crystal & symmetry & system & functional & result & measured \\
\hline
Pb2Lu2O5 & P-4m2 & - & r2SCAN with independent particles and HSE06's gap, at long wavelengths & long-wave birefringence by independent particles 0.015; long-wave refractive index by independent particles 2.18 & - \\
Ac3 Os1 & R3̄, #148 & - & DFT-r2SCAN & volume 42 Å³ per atom & - \\
LiCu3HfTiO6 & C2 & - & r2SCAN+U & density 6.01 g/cm³; energy above competing phases 37 meV/atom & - \\
As1 Mn2 Te1 & P6̄m2, #187 & - & DFT-r2SCAN & largest atomic moment 4.04 μB; magnetisation 0.00 T; size of the spin polarisation at Fermi level 0.00 %; lead of parallel spins over the best other order -20 meV per magnetic atom & - \\
barium metaniobate (BaNb₂O₆) & Pbam, #55 & - & r2SCAN+rVV10 & volume 14 Å³ per atom & BaNb2O6 (P21/c): volume 13.86 Å³/atom (diffraction) \\
Ag2 Al1 O2 & R3̄m, #166 & - & DFT-r2SCAN & formation energy -1.7 eV per atom & - \\
Al5 Li1 S8 & P4₃32, #212 & - & DFT-r2SCAN & shear modulus 50 GPa; Young's modulus 127 GPa & - \\
Au1 Cu1 Si1 Te4 Zn1 & I4̄, #82 & - & HSE06+D3 & formation energy -0.2 eV per atom & - \\
Bi2 In1 & P3̄m1, #164 & (022̄1) face & r2SCAN+rVV10 & surface energy 0.5 J/m² & - \\
As2 O1 Sr4 & I4/mmm, #139 & - & r2SCANh & electronic permittivity 6.39; lowest optical vibration at Γ 54 cm⁻¹; highest vibration at Γ, with the longitudinal shift 400 cm⁻¹ & - \\
Cs6Ni3Sb2P4 & Cmcm & - & DFT-r2SCAN & bulk modulus 18 GPa & - \\
ordered Ba₀.₈Sr₀.₂O & I4/m, #87 & - & DFT-HSE06 & computed least direct gap 3.49 eV & - \\